[SevenNet-0 (machine-learned potential)] MoAu5 (Cmmm, #65) (remark: not the ground state): mean atomic volume = 17.4 Å^3/atom
[PBEsol] ordered In0.6Al0.4As0.6Sb0.4 (R3m, #160), under biaxial strain of +3% in the (10-10) plane: mean atomic volume = 29.6 Å^3/atom
[r2SCAN+rVV10] PbSi3 (C2/m, #12): mean atomic volume = 24.1 Å^3/atom
[HISS] CaNbNO2 (I4cm): mean atomic volume = 12.3 Å^3/atom
[mBEEF] FeCo2Pt (P4/mmm, #123): mean atomic volume = 12.3 Å^3/atom
[rev-vdW-DF2] MoPt2-type VPt2 (Immm), -0.75% biaxial strain in the (010) plane: mean atomic volume = 14.4 Å^3/atom [observed: unstrained VPt2 (Immm): volume 14.39 Å³/atom (diffraction)]
[HSE06] In3BN4 (P-43m, #215), pressurized to 6 GPa: mean atomic volume = 12.0 Å^3/atom
[HSE06] CsHS (P21/m, #11): mean atomic volume = 31.8 Å^3/atom